First-principles data

Crystal, Symmetry, Case, Functional, Remark, Result, experimental value
titanium dioxide, Fd-3m, -, GGA-PBEsol, -, calculated band-gap energy 3.3 eV, TiO2 (phase not stated): band gap = 3.05 eV (at T above 800 K)
zinc aluminate spinel, Fd-3m, "uniaxial [111] strain of +2.25%, laterally clamped", HSE06@PBE, -, calculated band-gap energy 5.6 eV, -
gallium phosphide, -, "2D slab, with the lattice vectors of InP", GGA-PBE, -, DOS at E_F 0.389 states/eV per atom, -
Hf2TiVO8, Cm, "+2% biaxial strain in the (100) plane, other dimensions held", GGA-PBEsol, -, magnetization M 0.1 μ_B/atom, -
silver copper nitride Ag3Cu3N2, P-4m2, uniaxial strain ∥ [110]: -0.75%, LDA, -, electron effective mass 0.62 m0, -
La4HfZr2O12, R-3, -, GGA-PBEsol, -, electron effective mass 1.39 m0, -
Pb2HfZrO6, R3m, -0.5% uniaxial strain along [11-20], GGA-PBEsol, doubtful, harmonic mean of the directional hole effective masses 0.832 m0, -
cadmium chloride, R-3m, -, LDA, -, elastic stiffness c33 35.22 GPa; elastic stiffness c44 9.64 GPa; Poisson's ratio from the Hill-averaged bulk and shear moduli 0.315, -
Ba2Zn3As2O2, I4/mmm, "+3% biaxial strain in the (100) plane, other dimensions held", GGA-PBEsol, -, mean in-plane stress σ_∥ (positive = tensile) 3.952 GPa, -
CdZnAsCl, R3m, -, PBE+SOC, doubtful: it includes the strain energy of another functional's geometry, formation energy from the elements -0.4 eV atom⁻¹, -
calcium gallium phosphide CaGa2P2, P63/mmc, +2.4% (0001) biaxial strain, GGA-PBE, -, ε_⊥ (normal to the (0001) plane) -1.202 %, -
zinc-blende GaN, F-43m, -, vdW-DF-C09, without LO-TO splitting, top zone-centre optical mode 541 1/cm, highest zone-centre phonon = 552 cm⁻¹
palladium chromium oxide PdCrO2, C2/m, uniaxial strain ∥ [010]: +3%, LDA, -, maximum spin magnetic moment on a single atom 2.489 μ_B, "PdCrO2 (R-3m): ordered moment = 2.2 μB (for Cr, at 2 K, by neutron diffraction, on a single crystal)"
intermetallic Re2AgGa, P4/mmm, -, LAK, -, electronic density of states near the Fermi level (within about 0.2 eV) 0.837 states/eV per atom; Fermi-surface average of v_F 4.585 10⁵ m/s, -
indium, Fm-3m, -, PBEsol+D3(BJ), -, atomic volume 24 Å^3/atom, In (I4/mmm): volume = 26.02 Å³/atom (diffraction)
wurtzite indium arsenide, -, -, GGA-PBEsol, doubtful, modulus of rigidity (Hill average) 24.47 GPa; Young's modulus E in the Hill approximation 64.00 GPa; elastic stiffness c11 90.08 GPa; elastic stiffness c12 44.14 GPa; elastic stiffness c13 30.54 GPa; elastic stiffness c33 108.7 GPa, "InAs (F-43m): shear modulus = 28 GPa, Young's modulus = 74 GPa"
half-Heusler TaFeSb, F-43m, -, GGA-PBE, -, atomic volume 18 Å^3/atom, -
intermetallic InPtAgGa, F-43m, -, rev-vdW-DF2, -, calculated band-gap energy 0.0 eV, -
VTaNb2N4, P-6m2, P-6m2 order with 9% unlike pairs, WC, -, electronic density of states near the Fermi level (within about 0.4 eV) 0.173 states/eV per atom, -
Ge3Si, P-4m2, uniaxial strain ∥ [100]: +1.5%, GGA-PBE, -, lattice parameter c 5.653 Å; ρ 4.402 g cm⁻³; mean nearest-neighbour distance 2.457 Å; d_min(Ge–first shell) 2.443 Å; maximum first-shell Ge–neighbour separation r_max 2.497 Å; average Poisson strain -0.281 %, -
hafnium zirconium tin selenide HfZrSnSe6, -, 2D slab, GGA-PBEsol, -, electron affinity (EA) 5.7 eV, -
manganese gold silicide Mn2AuSi, P4/mmm, -, r²SCAN, doubtful: it includes the strain energy of another functional's geometry, formation energy from the elements -0.1 eV atom⁻¹, -
magnesium aluminum niobium oxide Mg4AlNbO8, I-4, "[001], [100] shear strain component = +2.25%", GGA-PBE, -, energy difference ΔE with respect to the unstrained lattice 1.109 meV atom⁻¹; shear stress σ_s 1.219 GPa, -
vanadium chromium oxide VCr2O6, P42/mnm, -, r²SCAN, -, magnetization M 0.6 μ_B/atom, -
barium strontium zirconium oxide BaSrZr2O6, P4/mmm, "[100], [001] shear strain component = +3.6%", r2SCAN+rVV10, doubtful: the result may have an error that comes from the set-up or the analysis, electron effective mass 0.51 m0, -
Sn3GeSi2N8, Pm, -1.2% biaxial strain in the (001) plane, GGA-PBEsol, -, atomic volume 13 Å^3/atom, -
Co2Ni3Si10, I4/mmm, -, PET-OMat-S (machine-learned potential), -, atomic volume 13 Å^3/atom, -
Pb2SeTe, P4mm, "+1% uniaxial strain along [001], other dimensions held", LDA, "doubtful: the k-points may have missed a band edge, or a crossing of bands", calculated smallest direct gap 0.482 eV, "unstrained PbSe0.5Te0.5 (alloy, Fm-3m): band gap = 0.3 eV (300 K, optical gap)"
Sn3S5Se, Cm, "[100], [010] shear strain component = +1.5%", PBE+D3(BJ), -, electron effective mass 0.38 m0, -
In4AlP3Sb2, Cm, -, LAK, -, calculated smallest direct gap 0.614 eV, -
Zn4GeSiO8, I-4, "uniaxial [001] strain of +1.5%, laterally clamped", GGA-PBEsol, -, mean nearest-neighbour distance 1.781 Å; d_min(O–first shell) 1.655 Å; maximum first-shell O–neighbour separation r_max 1.964 Å, -
magnesium zinc oxide MgZnO2, Cm, pressurized to 6 GPa, r²SCAN, -, length of lattice vector a 11.52 Å; lattice parameter b 3.230 Å; lattice parameter c 5.549 Å; ρ 4.449 g cm⁻³; mean nearest-neighbour distance 1.938 Å; d_min(Mg–first shell) 1.931 Å, -